## Al₄P₃N (No. 221)
RPA@r2SCAN results
heat of formation: -0.31 eV/atom

## LiZnPSe4 (I-4), on the lattice of LiZnPS4
r²SCAN results
calculated minimum vertical band gap: 2.259 eV

## D019 SnFe₃ (No. 194), [112̄0]–[0001] shear strain: +1.8%
r²SCAN results
magnetic moment: 2.00 μ_B/atom
observed: unstrained SnFe3 (P63/mmc): saturation moment per atom 1.7 μB (single crystal, 2 K, SQUID magnetometry)

## SrSc₂O₄ (strontium scandium oxide) (No. 11)
PBEsol results
remark: without LO-TO splitting
ω_max(Γ): 573 cm-1

## cristobalite-type PNO (No. 24), uniaxial ε_[100] = +1.6%, ε⊥ = 0
r²SCAN results
lowest optical-branch frequency at the BZ center (negative for an imaginary mode): 221.7 cm-1
mean clamped-ion dielectric constant: 3.021
directionally averaged long-wavelength refractive index: 1.738

## IrPTe (No. 198)
LDA results
remark: without LO-TO splitting
ω_max(Γ): 386 cm-1

## HfPt2Au (I4/mmm), -1% biaxial strain in the (001) plane
r²SCAN results
out-of-plane strain ε⊥ for the (001) orientation: 1.113 %

## Ga₂Se₂Te (No. 109), +4.5% biaxial (100) strain at constant perpendicular cell length
B1WC results
calculated minimum vertical band gap: 2.163 eV

## SnSiS4 (I-4)
r²SCAN results
ω_max(Γ) of the simulation cell: 544.2 cm-1
ΔH_mix relative to SiS₂ (I4̄2d) and SnS₂ (I4̄2d): -18.11 meV atom⁻¹

## LaNiCu2 (R3m)
HSE06 results
average volume per atom: 18.3 Å³ per atom

## AgCuRbFrTe₂ (No. 12)
HSEsol results
calculated energy band gap: 1.23 eV

## Ba₂V₃O₉ (barium vanadium oxide) (No. 4)
r²SCAN results
calculated energy band gap: 0.80 eV